DFT results

According to vdW-DF2, HfZrTi₂Nb₄Ge₄ (space group Amm2) (-1% axial strain in the [100] direction) has a calculated electronic band gap of 0.00 eV. At the HSE12 level, Ba₂ZrGeO₆ (space group P4/mmm) (P4/mmm chemical order, 67% hetero-pairs) shows a calculated electronic band gap of 5.04 eV. According to GLLB-SC, PbMgSe₂ (space group Pmc2₁) has a calculated electronic band gap of 3.37 eV. At the rev-vdW-DF2 level, YScAu2Si2 (space group P3m1) (on the lattice of YScAu2Ge2) shows a calculated electronic band gap of 0.00 eV. According to LDA, Co₃PtN (space group P4̄m2) (remark: not the ground state) has a calculated electronic band gap of 0.00 eV. According to HSE06, MnS2 (space group P63mc) (-2.4% biaxial strain in the (0001) plane) has a calculated electronic band gap of 0.00 eV. Experimentally, unstrained MnS2 (Pa-3) has a band gap of 2.0 eV (approximate value quoted from Zhou et al.). At the LDA+SOC level, Xe (space group P6₃/mmc) (pressurized to 1.5 GPa) shows a calculated electronic band gap of 5.38 eV. As measured, Xe (Fm-3m) at ambient pressure has a band gap of 9.33 eV (limit of the j=3/2 exciton series). At the PBEsol level, CrPd12 (space group Im-3) (remark: not the ground state) shows a calculated electronic band gap of 0.00 eV. According to HSE12s, C₁₆H₁₀CdN₄O₂ (space group P1̄) has a calculated electronic band gap of 3.25 eV. At the r²SCAN-L level, CSe₂ (space group P4₂/mnm) shows a calculated electronic band gap of 2.55 eV. According to HSE06, CaBi₂ZrO₆ (space group R3) has a calculated electronic band gap of 4.29 eV. According to HSE06@PBE, In₆GaAlN₈ (space group P3m1) (+2.4% biaxial (0001) strain at constant perpendicular cell length) has a calculated electronic band gap of 1.05 eV.